[DFT (r2SCAN)] AlSr (Cmcm): average QTAIM charge of Sr = 1.29 e, average QTAIM charge of Al = -1.29 e
[DFT (r2SCAN)] CuPd₂Y₃ (P2₁/m): L* (CIELAB colour) = 77, CIELAB a* = 0.00, yellowness (b*) = 10, CIELAB chroma = 10
[DFT (r2SCAN)] Ru₄Nb₃Hf (Pmmm): Hf atomic magnetic moment μ(Hf) = -0.03 Bohr magnetons
[DFT (r2SCAN)] Fe₂Dy₃Si₃ (Cmcm): minimum iron–silicon bond distance d_min = 2.37 Å, minimum dysprosium–silicon bond distance d_min = 2.89 Å
[r2SCAN+rVV10] BiGaInCa (Pmmm): unscreened Drude plasma frequency ħω_p = 6.62 eV, smallest principal Drude plasma energy ħω_p = 6.32 eV, lowest-energy plasmon = 11.98 eV, plasmonic FOM (−Re ε/Im ε) at 633 nm = 0.91, solar absorptance αs (opaque) = 23 %, T_vis of a 10 nm film = 22 %
[DFT (r2SCAN)] EuGa4 (I4/mmm): magnetization M = 1.4 μ_B/atom [experimental value: saturation moment per atom = 1.4 μB (BaAl4-type tetragonal, single crystal, in a saturating field, 2 K, isothermal magnetisation)]
[r2SCAN+U] K₂Fe(TeO₄)₂·2H₂O (P1̄): electron effective mass = 0.66 m_0
[DFT (r2SCAN)] AgNi₉Ta₂ (P4/mmm): electron occupation of the 5d subshell per tantalum atom = 4.1, band center ε_5d − EF of occupied Ta states = -3.66 eV, electron occupation of the 3d subshell per nickel atom = 8.8, band center ε_3d − EF of occupied Ni states = -2.10 eV, electron occupation of the 4d subshell per silver atom = 9.8, band center ε_4d − EF of occupied Ag states = -5.11 eV